Simulation summary

At the PBEsol level, tetragonal In₃Hg₂Li₃Te₈ [P4̄] shows an elastic tensor component C13 of 25.12 GPa, an elastic tensor component C33 of 40.55 GPa, an elastic tensor component C44 of 15.72 GPa, a νH of 0.331, a polycrystalline P-wave velocity of 2.793 km/s and a transverse elastic wave velocity in the polycrystal of 1.405 km/s. At the r²SCAN+SOC level, AlGa11 [Cm] (remark: doubtful: the cell and its end members may not have kept one structure) shows an enthalpy of mixing ΔH_mix with respect to pure R3̄m gallium and R3̄m aluminum of -2.836 meV per atom. At the r²SCAN level, rhombohedral TeSeO₆ [R3̄] (1 + 1 superlattice) shows a hole effective mass (harmonic mean over directions) of 2.253 mₑ and a maximum zone-centre vibrational frequency of the computational cell of 805.2 cm-1. According to r²SCAN-L, rhombohedral Nb₂HfSi₂C₅ [R3m] has a cell volume per atom of 13 Å³ per atom. At the PBEsol level, ScMo2B6 [P6/mmm] shows a bulk modulus of 283 GPa. According to r²SCAN, rhombohedral SrBa₂H₃O₃Br₃ [R3] (+2% uniaxial strain along [11-20]) (remark: without LO-TO splitting) has a maximum zone-center phonon frequency (no LO-TO splitting) of 3735 cm-1. At the r²SCAN+rVV10 level, tetragonal Fe₂BaSi₂N [I4/mmm] shows a ΔEf of -0.5 eV atom⁻¹. At the PBEsol level, orthorhombic SnTiBa₂O₆ [Amm2] shows a bulk modulus of 136 GPa. According to r²SCAN+D3(BJ), trigonal TiZrHfTe₆ [P3m1] has a cell volume per atom of 29 Å³ per atom. According to PBEsol, rhombohedral NaPSe₂ [R3̄m] has a shear modulus (VRH average) of 30.74 GPa, a modulus of elasticity (Hill average) of 76.10 GPa, an elastic tensor component C11 of 106.9 GPa, an elastic tensor component C12 of 23.36 GPa and an elastic tensor component C13 of 26.20 GPa. According to PBEsol, SrInP [P3m1] has a Debye temperature (elastic) of 257.1 K. According to WC, tetragonal In₂ZnTi [P4/mmm] (remark: doubtful: differences from other cells or methods may come from unequal k-meshes, smearings or other settings; without LO-TO splitting) has a maximum zone-center phonon frequency (no LO-TO splitting) of 247 cm-1. In experiments on BaHgS2 (Pmc21), the volume is 27.86 Å³/atom (296 K, diffraction). At the HSE06 level, BaHgS2 [R-3m] shows a cell volume per atom of 39 Å³ per atom. At the DD-r²SCANH level, monoclinic Ba₂O₈I₃Br [C2] shows a calculated band gap Eg of 3.5 eV. According to HSE06+D3, rhombohedral H₃SBr [R3m] (+3% uniaxial strain along [1-100], other dimensions held) has an average nearest-neighbor distance of 1.554 Å, a shortest H nearest-neighbour distance of 1.380 Å and a d_max from H to its first coordination shell of 1.387 Å. At the HSE06 level, NbVC [P4/nmm] (remark: doubtful: it includes the strain energy of another functional's geometry) shows a ΔEf of -0.6 eV atom⁻¹. According to HSE06, RbCdSbBr3Cl3 [P1] has a calculated direct gap Eg,dir of 4.002 eV. According to LAK, rhombohedral GeSi₃ [R3̄] (+1% biaxial strain in the (0001) plane, other dimensions held) has an electronic DOS in a window of about ±0.2 eV centered on the Fermi energy of 0.031 states/eV per atom. At the PET-OMat-S (machine-learned potential) level, Ba2Cu3AgO4 [C2/m] (at 1.5 GPa) shows a cell volume per atom of 17 Å³ per atom. According to r²SCAN-L, rhombohedral Zn₂HgMgS₄ [R3m] has a conduction-band effective mass of 0.18 mₑ. At the GFN1-xTB (tight binding) level, rhombohedral In₇P₂As₃Sb₂ [R3m] shows a cell volume per atom of 29 Å³ per atom. According to PBEsol, orthorhombic HfSi₃C₄ [Amm2] (on the lattice of TiSi3C4) has a lowest optical-branch frequency at the BZ center (negative for an imaginary mode) of 123.8 cm-1. At the r²SCAN level, tetragonal PbInIr₂ [P4/mmm] shows an electronic DOS in a window of about ±0.2 eV centered on the Fermi energy of 0.335 states/eV per atom and an avg. Fermi velocity vF of 7.663 10⁵ m/s. According to r²SCAN+rVV10, TaWSe2Te2 [P3m1] (+0.5% biaxial strain in the (0001) plane) has a calculated band gap Eg of 0.0 eV. According to HSE06, HgSn3S2Te2 [Cm] has a ΔEf of -0.2 eV atom⁻¹. According to HSE06, tetragonal Co₆NbHfSc₄ [I4/mmm] has a calculated band gap Eg of 0.0 eV. According to WC, cubic ZrK₃NaSe₄ [P4̄3m] has a ΔEf of -1.1 eV atom⁻¹. According to MACE-MPA-0 (machine-learned potential), MgLaPd2 [R-3m] has a lowest optical-branch frequency at the BZ center (negative for an imaginary mode) of 79.61 cm-1. According to PBEsol, trigonal GaRaO₆I [P312] has an elastic tensor component C13 of 50.65 GPa, an elastic tensor component C33 of 122.1 GPa, an elastic tensor component C44 of 35.70 GPa, a νH of 0.309, a polycrystalline P-wave velocity of 4.842 km/s and a transverse elastic wave velocity in the polycrystal of 2.543 km/s. According to LDA, monoclinic Co₂SbAsS₂ [P2₁] (+3% uniaxial strain along [001], other dimensions held) has a calculated band gap Eg of 0.4 eV. At the PET-OMat-S (machine-learned potential) level, monoclinic CaC₂N₂Se₂ [C2/c] (+1.2% uniaxial strain along [010]) shows a lowest optical-branch frequency at the BZ center (negative for an imaginary mode) of -69.68 cm-1. According to PBEsol, monoclinic AuPd₄ [C2/m] (remark: doubtful: it relaxed to a cell whose proportions differ from the given one's by over 8%) has an electronic DOS in a window of about ±0.2 eV centered on the Fermi energy of 1.709 states/eV per atom, a shear modulus (VRH average) of 49.27 GPa, a modulus of elasticity (Hill average) of 136.5 GPa, a νH of 0.385, a polycrystalline P-wave velocity of 4.382 km/s and a transverse elastic wave velocity in the polycrystal of 1.893 km/s.